Simulation summary

With PET-OMat-S (machine-learned potential), we obtain for Ni₂Pt₂GeSi₃ [Pm, #6] ((001) in-plane biaxial strain of -1.6%) a strain-induced change in total energy of 5.311 meV/atom and a mean biaxial stress (tension positive) of -3.848 GPa. Calculations on potassium sodium iron fluoride (KNaFeF₄) [I4mm, #107] (+2% [001] uniaxial strain) with LDA yield a net magnetic moment μ of 0.00 μB per atom. Calculations on NbCl₂Br₂ [Cm, #8] with PET-OMat-S+D3(BJ) (machine-learned potential) yield a lowest zone-centre optic mode frequency (negative when imaginary) of 39.10 cm⁻¹. With PET-OMat-S (machine-learned potential), we obtain for the Mn-Fe-Co compound Mn₃Fe₃Co₂ [P4̄m2, #115] an atomic volume of 11.4 Å3/atom. With MS2, we obtain for FeSrCO₂ [P4/mmm, #123] (↑↓↑↓ spin stacking of (100) planes) a net magnetic moment μ of 0.00 μB per atom. With vdW-DF-cx, we obtain for CuAu-ordered AlGaAs2 [P-4m2] an atomic volume of 23.0 Å3/atom. Calculations on gallium aluminum nitride (Ga₂AlN₃) [C2/m, #12] with r2SCAN yield a ΔHf of -0.58 eV atom⁻¹. Calculations on orthorhombic NiTiSi (+3% uniaxial deformation along [010], cell otherwise fixed) with PBE yield an average distance from each atom to its closest neighbor of 2.433 Å, a shortest Si–neighbor distance in the first coordination shell of 2.341 Å and a maximum distance from Si to its first-shell neighbors of 2.679 Å. With MS2, we obtain for the Fe-Pt-Pd-Ni compound FePtPdNi [Pmmm, #47] an electronic density of states near the Fermi level (within about 0.2 eV) of 0.674 states/eV per atom, a mean carrier speed at the Fermi energy of 3.782 10⁵ m/s, a spin polarization P close to the Fermi level of -53.75 % and a largest on-site spin moment of 3.304 Bohr magnetons. Calculations on scandium tin hafnium oxide (Sc₂SnHfO₆) [R3̄, #148] (at 3 GPa) with rSCAN yield a conduction-band effective mass of 0.97 m0. With LDA, we obtain for Janus SnSSe [P3m1, #156] a conduction-band effective mass of 0.28 m0. With revPBE, we obtain for In₃AsSb₂ [Imm2, #44] a ΔHf of -0.18 eV atom⁻¹. With r²SCANh, we obtain for scandium gallium aluminum nitride (ScGaAl₂N₄) [P4̄2m, #111] a calculated lowest direct band-gap energy E_dir of 4.686 eV. With PBE, we obtain for In3Ga2AlN6 [Cm] (remark: doubtful: it includes the strain energy of another functional's geometry) a ΔHf of -0.24 eV atom⁻¹. With rigid-ion Morse (force field), we obtain for cubic BaTiO3 [Pm-3m] (-1% biaxial strain in the (001) plane) a lowest zone-centre optic mode frequency (negative when imaginary) of 193.6 cm⁻¹. With LAK, we obtain for Gadox (Gd₂O₂S) a net magnetic moment μ of 2.80 μB per atom. With PBE, we obtain for MoTe4Br [P-1] (at 4 GPa) a conduction-band effective mass of 0.34 m0. Calculations on karrooite (Ti₂MgO₅) [Cmcm, #63] with GLLB-SC yield a calculated lowest direct band-gap energy E_dir of 4.969 eV. Experimentally, it has a band gap of 3.4 eV (pseudobrookite). With PBE, we obtain for cubic CdTe (-1% [111] uniaxial strain) a strain-induced change in total energy of 0.521 meV/atom and a longitudinal stress in uniaxial tension (+) or compression (−) of -0.450 GPa. With WC, we obtain for scandium aluminum nitride (Sc₃AlN₄) [C2/m, #12] a calculated bandgap of 0.25 eV. Calculations on TiSiO₄ [Cmmm, #65] (+1% biaxial strain parallel to (001), zero out-of-plane strain) with PET-OMat-S (machine-learned potential) (remark: without LO-TO splitting) yield a highest Γ-point phonon frequency of 807 cm⁻¹. With GFN1-xTB (tight binding), we obtain for Ga5InAs6 [P3m1] an atomic volume of 24.2 Å3/atom. With HSE06, we obtain for scandium bismuth aluminum oxide (Sc₂BiAlO₆) [P6̄m2, #187] (at 16 GPa) a calculated lowest direct band-gap energy E_dir of 2.696 eV. With r2SCAN, we obtain for platinum selenide (PtSe₂) [P3̄m1, #164] (constrained to the PtS₂ lattice) an electronic density of states near the Fermi level (within about 0.2 eV) of 0.235 states/eV per atom. Calculations on tungsten molybdenum oxide (W₂MoO₉) [Cmmm, #65] ((001) in-plane biaxial strain of +1%) with PBE yield an atomic volume of 15.6 Å3/atom. Calculations on indium aluminum nitride (In₂AlN₃) [Imm2, #44] with PBEsol yield a maximum distance from Al to its first-shell neighbors of 1.948 Å. With PET-OMat-S (machine-learned potential), we obtain for tantalum arsenide (TaAs) [I4₁md, #109] ((110) in-plane biaxial strain of -1.5%) a lowest zone-centre optic mode frequency (negative when imaginary) of 125.8 cm⁻¹. With GFN1-xTB (tight binding), we obtain for TiS2 [P-3m1] (+3% biaxial strain in the (0001) plane) (remark: doubtful: it relaxed to a cell whose proportions differ from the given one's by over 8%) an atomic volume of 18.0 Å3/atom. Measurements on unstrained TiS2 (P-3m1) find a volume of 19.14 Å³/atom (diffraction). Calculations on HfTiCN [P4/mmm, #123] ((001) in-plane biaxial strain of -2%) with PBE yield an electronic density of states near the Fermi level (within about 0.2 eV) of 0.269 states/eV per atom, a mean carrier speed at the Fermi energy of 7.143 10⁵ m/s, a strain-induced change in total energy of 19.13 meV/atom and a mean biaxial stress (tension positive) of -14.70 GPa. Calculations on TaSi₃C₂Ge₂ [P3m1, #156] with rev-vdW-DF2 yield a ΔHf of 0.15 eV atom⁻¹. Calculations on Cd₃PSb [Cmme, #67] (constrained to the Cd₃PAs lattice) with PBE yield an average distance from each atom to its closest neighbor of 2.681 Å and an average Sb-site bond length (6 nearest neighbors) of 2.874 Å. Calculations on SnSi₃O₈ [R3m, #160] with PBE+D3(BJ) (remark: doubtful: it includes the strain energy of another functional's geometry) yield a ΔHf of -2.24 eV atom⁻¹.